Computed values

trigonal PuMg2CrH8 [P-3m1] by HSE06 => calculated bandgap 0.0 eV
hexagonal Y3Rh9Sn3P2 [P-62m] by r²SCAN => calculated bandgap 0.0 eV
monoclinic Tl5PaTe4 [C2/m] by HSE06 => calculated bandgap 0.0 eV
tetragonal Co2FeAl [P4/mmm] by r²SCAN => calculated bandgap 0.0 eV
tetragonal SrGeF4 [P4/nmm] by HSE06 => calculated bandgap 5.3 eV
BaLaCuTe3 [P21/m] by HSE06 => calculated bandgap 1.1 eV
orthorhombic K4OBrCl [Cmcm] by HSE06 => calculated bandgap 2.2 eV
tetragonal Cs4MnS4 [P42/nmc] by HSE06 => calculated bandgap 0.9 eV
orthorhombic FrRb2As [Cmcm] by HSE06 => calculated bandgap 0.0 eV
NpO2 [Fm-3m] by HSE06 => calculated bandgap 2.7 eV [expt.: NpO2 (Fm-3m): optical gap 2.85 eV (give or take 0.1, at room temperature, by optical absorption, on an epitaxial film)]
monoclinic CHKN4O [P21/c] by HSE06 => calculated bandgap 5.0 eV
orthorhombic InTa2Te4 [Imm2] by r²SCAN+rVV10 => calculated bandgap 0.0 eV
orthorhombic Ba3PtS2 [Immm] by HSE06 => calculated bandgap 2.6 eV
monoclinic Ba3RhAg [P21/m] by r²SCAN => calculated bandgap 0.0 eV
trigonal ScAgPo2 [P-3m1] by r²SCAN+rVV10 => calculated bandgap 0.3 eV
tetragonal LiAg5Cl8 [I-4] by HSE06 => calculated bandgap 0.0 eV
orthorhombic Mg14MnTiO16 [Pmmm] by HSE06 => calculated bandgap 1.6 eV
C15 TiFe2 [Fd-3m] by r²SCAN => calculated bandgap 0.0 eV
monoclinic Y2Pd3Au4 [C2/m] by r²SCAN => calculated bandgap 0.0 eV
trigonal SrErInCl6 [P-31c] by HSE06 (remark: 4f levels left out) => calculated bandgap 4.5 eV
monoclinic NaAgRe2O8 [C2/m] by HSE06 => calculated bandgap 4.0 eV
rhombohedral CsCeIn2Br6 [R3] by r²SCAN+U => calculated bandgap 2.1 eV
triclinic Ta2Se3S [P-1] by HSE06 => calculated bandgap 0.0 eV
SrNi2Bi2 [I4/mmm] by HSE06 => calculated bandgap 0.0 eV